Simulation summary

* Cd2HgS3 (space group I-4m2): HSE06@PBE computed smallest direct gap 1.434 eV
* B6P (space group R-3m, No. 166), (0001) plane strained biaxially by -1.2%: HSE06@PBE computed smallest direct gap 3.538 eV
* ordered In0.5Al0.5N (space group R-3m, No. 166): PW91 computed smallest direct gap 2.106 eV; vs measured: In0.5Al0.5N (alloy, wurtzite, P63mc): optical gap = 2.56 eV (film, sputtered on sapphire, degenerate n-type 10^20-10^21 cm-3, Burstein-Moss shifted)
* tetragonal perovskite PbTiO3, (001) plane strained biaxially by -3%: PBE computed smallest direct gap 2.671 eV
* löllingite-type RuAs2, (001) biaxial strain, ε∥ = +2%, ε⊥ = 0: LAK computed smallest direct gap 1.078 eV
* zinc-blende ZnS: PBE0 computed smallest direct gap 4.224 eV; vs measured: band gap = 3.6 eV (sphalerite, at Γ)
* LiCdPS4 (space group I-4, No. 82): PBE0 computed smallest direct gap 5.043 eV
* InGaN2 (space group P3m1): GLLB-SC computed smallest direct gap 1.085 eV; vs measured: In0.5Ga0.5N (alloy, wurtzite, P63mc): band gap = 1.75 eV (film, 295 K, optical absorption)
* zinc-blende BeS (space group F-43m): r2SCAN computed smallest direct gap 6.259 eV
* ordered Sn0.25Si0.75 (space group P-4m2, No. 115), (001) biaxial strain, ε∥ = +1.5%, ε⊥ = 0: HSE06 computed smallest direct gap 1.083 eV
* perovskite KZnF3 (space group Pm-3m, No. 221): PBEsol computed smallest direct gap 5.445 eV
* calcite-type CdCO3, at 6 GPa: PBE0@PBE computed smallest direct gap 6.542 eV
* CdSnSe2 (space group P-4m2, No. 115): revPBE computed smallest direct gap 0.802 eV
* K3AuO (space group Pm-3m): r2SCAN+rVV10 computed smallest direct gap 0.708 eV
* HfSiC2 (space group P3m1, No. 156), keeping the TiSiC2 lattice: PBE0 computed smallest direct gap 2.508 eV
* InI (space group Cmcm, No. 63), at 1 GPa: PBE0 computed smallest direct gap 1.859 eV